γ-Co₂SiO₄ / PBE / cell parameter a: 8.157 Å / ρ_calc: 5.138 g cm⁻³ / mean distance to the closest neighbouring atom: 1.788 Å / shortest Si–neighbor distance in the first coordination shell: 1.663 Å / maximum first-shell Si–neighbour separation r_max: 1.663 Å [observed: a = 8.138 Å (γ (spinel), 300 K, X-ray diffraction), density 5.17 g/cm³ (spinel)]
K2PdC2 in P-3m1 / PBE / computed electronic band gap: 1.4 eV [observed: optical gap 2.55 eV (at the absorption edge's inflection point, at an unstated temperature, by diffuse reflectance, on a powder)]
PdCrO₂ in C2/m, uniaxial strain ε = -3% along [010] / PBE / maximum local spin moment: 2.613 μ_B / E_strain: 7.600 meV/atom / uniaxial normal stress (compression negative): -6.939 GPa [observed: unstrained PdCrO2 (delafossite, R-3m): ordered moment 2.2 μB (single crystal, for Cr, 2 K, single-crystal neutron diffraction)]
Li₅F₃Cl₂ in R3̄m, under 3 GPa / rev-vdW-DF2 / average electron effective mass: 0.71 m₀
Y₃In₄AlN₈ in C222, uniaxial strain ε = +4.5% along [100] / PBEsol / cell parameter a: 6.937 Å / cell parameter along the b axis: 9.049 Å / lattice parameter c: 6.661 Å / ρ_calc: 6.870 g cm⁻³ / mean distance to the closest neighbouring atom: 2.210 Å / shortest Al–neighbor distance in the first coordination shell: 2.044 Å
Sr₄Sn₃ in I4̄3d / PBE / E_form: -0.5 eV/atom
Ga₂AlAsSb₂ in P3m1, +0.5% (0001) biaxial strain / PBEsol / cell parameter a: 4.256 Å / lattice parameter c: 10.32 Å / ρ_calc: 4.973 g cm⁻³ / mean distance to the closest neighbouring atom: 2.559 Å / shortest Sb–neighbor distance in the first coordination shell: 2.620 Å / maximum first-shell Sb–neighbour separation r_max: 2.648 Å
Ti₃Bi in P6₃/mmc, +2% (0001) biaxial strain / PET-OMAD-S (machine-learned potential) / average volume per atom: 18 Å³ per atom
B6O in R-3m, -0.8% uniaxial strain along [1-100] / r2SCAN+rVV10 / E_strain: 0.909 meV/atom / uniaxial normal stress (compression negative): -4.693 GPa
ZrTi3Si2Ge2 in Pm, at 12 GPa / r2SCAN / computed electronic band gap: 0.0 eV
TiRuAl₂ in Fm3̄m, under 4.5 GPa / PBE / DOS near E_F (about ±0.2 eV): 0.957 states/eV per atom / average v_F: 2.516 10⁵ m/s / spin polarisation of the electronic states near the Fermi level: 59.99 %
α-cristobalite GeO2 in P41212 / PBEsol / E_form: -1.6 eV/atom [observed: GeO2 (phase not stated): formation enthalpy -2.004 eV/atom (298 K)]